DFT results

Crystal, Symmetry, Case, experiment, Theory, Result
Li₂MnN₂, P-3m1, -, -, DFT-r2SCAN, lattice constant a 3.000 Å; unit-cell parameter c 5.304 Å
orthorhombic GeS, Pnma, -, "a = 10.481, b = 3.646, c = 4.299 Å (diffraction, on the paper's own axes), density = 4.24 g/cm³ (single crystal, 298 K)", rVV10, lattice constant a 10.82 Å; lattice constant b 3.726 Å; unit-cell parameter c 4.413 Å; crystal density 3.908 g/cc; average distance from each atom to its closest neighbor 2.487 Å; average interlayer spacing 5.412 Å
Sr2BN2Br, R-3m, -, a = 4.117 Å (powder X-ray diffraction), DFT-PBEsol, lattice constant a 4.085 Å; unit-cell parameter c 26.44 Å
In₃AsSb₂, Cm, biaxially strained by +2.25% in the (001) plane, -, DFT-PBEsol, lattice constant a 7.725 Å; lattice constant b 13.84 Å; unit-cell parameter c 4.615 Å